Measurements on HgSe (F-43m) find a volume of 28.07 Å³/atom (diffraction). With WC, we obtain for tiemannite (mercury(II) selenide) a cell volume per atom of 29.0 A^3/atom. Calculations on AgRb2AsO4 (P2_1/m) with PBEsol yield a cell volume per atom of 17.6 A^3/atom.